Computed values

When B-O5Ta2 ((100)-plane biaxial strain: +2%) is calculated with evGW@r2SCAN, the theoretical band gap is 5.4 eV. Measurements on unstrained O5Ta2 (Amm2) find a band gap of 4.0 eV (powder, diffuse reflectance).